DFT-PBEsol gives CuAu-ordered InGaSb2 (+1.6% uniaxial strain along [100]) an atomic volume of 32 Å3/atom. DFT (LDA) gives B4N3P in R-3m (+4.5% shear strain between [1-100] and [11-20]) (remark: doubtful) a mh* (harmonic average over directions) of 1.028 m0. PET-MAD-S 1.6 (machine-learned potential) gives HfTeF2 in P4/mmm (+2% biaxial strain in the (001) plane) a lowest optical phonon frequency at Γ (imaginary shown as negative) of 39.17 cm⁻¹. PBE+D3(BJ) gives As2S3 in P-1 a mh* (harmonic average over directions) of 1.196 m0. DFT-PBE predicts that LiHTa2O6 in R3 (at 5 GPa) has a ΔV/V of -2.846 %. GFN1-xTB (tight binding) gives Si2CGe in R3m (-1.5% uniaxial strain along [0001]) an atomic volume of 16 Å3/atom. DFT (r2SCAN) gives NaLaHfSnO6 in I-4 (+0.8% uniaxial strain along [110]) a theoretical min. direct gap of 4.782 eV. RPBE predicts that C14 TiFe2 (remark: doubtful) has a magnetic moment per atom of 1.0 Bohr magnetons per atom. When unstrained LaCrO3 (Pnma) is measured, the ordered moment is 2.8 μB (for Cr, give or take 0.2). DFT-PBEsol gives rhombohedral LaCrO3 (-0.75% uniaxial strain along [0001]) a largest atomic spin magnetic moment of 2.527 μ_B, an E(ε) − E(0) of 0.511 meV atom⁻¹ and an applied uniaxial stress (σ > 0 for tension) of -1.738 GPa. DFT (r2SCAN) predicts that Ga2AsSb in P3m1 has a formation energy of -0.3 eV per atom. Measurements on Ga2O3 (R-3c) find a = 4.982, c = 13.433 Å (powder) and a density of 6.4 g/cm³ (α). DFT-PBE predicts that alpha-Ga2O3 in R-3c has a lattice parameter a of 5.066 Å, a c-axis lattice parameter of 13.64 Å, a volumetric mass density of 6.159 g/cm3 and a ⟨dNN⟩ of 1.955 Å. Measurements on MnAs (P63/mmc) find a formation enthalpy of -59 kJ/mol (single crystal, 298.15 K). DFT-PBEsol gives MnAs in P63/mmc (started as wurtzite) (remark: not the ground state) a formation energy of 0.1 eV per atom. SCAN predicts that HfTaN2 in P-6m2 has a mean density of states in a window of roughly ±0.2 eV centred on EF of 0.305 states/eV per atom and an average vF of 5.144 10⁵ m/s. PET-MAD-S 1.6 (machine-learned potential) predicts that ZnCu2 in I4/mmm (+2% biaxial strain in the (001) plane) has an E(ε) − E(0) of 2.001 meV atom⁻¹ and an average in-plane stress (σxx + σyy)/2 (tensile > 0) of 1.497 GPa. BLYP gives LiAg2Al in P4/mmm (+1% biaxial strain in the (001) plane) (remark: without LO-TO splitting) a maximum zone-center phonon frequency (no LO-TO splitting) of 307 cm⁻¹. DFT-PBEsol predicts that Mn2Fe3 in Fmmm (+2.4% uniaxial strain along [010], other dimensions held) has a ⟨dNN⟩ of 2.400 Å, a shortest bond length from Mn to its first coordination sphere of 2.359 Å and a distance from Mn to its farthest first-shell neighbor of 2.438 Å. DFT (r2SCAN) gives Nb2Cd3Sb4 in P-43m a volumetric mass density of 6.378 g/cm3, a ⟨dNN⟩ of 2.748 Å, a lattice parameter a of 6.407 Å and an average distance from the Sb site to its 5 nearest neighbors of 2.791 Å. DFT-PBEsol gives PbSnSSe in R3m a G_VRH of 32.17 GPa, an isotropic Young's modulus in the Voigt–Reuss–Hill (VRH) scheme of 81.32 GPa, a single-crystal elastic constant C11 of 97.87 GPa, a single-crystal elastic constant C12 of 29.52 GPa, a single-crystal elastic constant C13 of 44.76 GPa and a single-crystal elastic constant C33 of 82.83 GPa. PBE0@PBE predicts that Mo2S3Se in P3m1 has a theoretical min. direct gap of 2.474 eV. DFT (LDA) gives Na5LiTe6 in P-62m (remark: doubtful: it includes the strain energy of another functional's geometry) a formation energy of -0.7 eV per atom. PET-MAD-S 1.6 (machine-learned potential) predicts that InGaPSb in Pmm2 (+0.8% biaxial strain in the (010) plane) has an E(ε) − E(0) of 1.184 meV atom⁻¹ and an average in-plane stress (σxx + σyy)/2 (tensile > 0) of 0.865 GPa. DFT-PBEsol predicts that fluorite-type CoSi2 in Fm-3m (-3% uniaxial strain along [111]) has a mean density of states in a window of roughly ±0.2 eV centred on EF of 0.337 states/eV per atom, an average vF of 7.436 10⁵ m/s and an applied uniaxial stress (σ > 0 for tension) of -8.165 GPa. In experiments on LuTaO4 (P2/c) at ambient pressure, the volume is 11.92 Å³/atom (diffraction). DFT (LDA) gives LuTaO4 in P-4m2 (at 3 GPa) an atomic volume of 11 Å3/atom. Tersoff (force field) predicts that Ge5Si in P-3m1 (-2% biaxial strain in the (0001) plane) has an E(ε) − E(0) of 10.90 meV atom⁻¹ and an average in-plane stress (σxx + σyy)/2 (tensile > 0) of -4.054 GPa.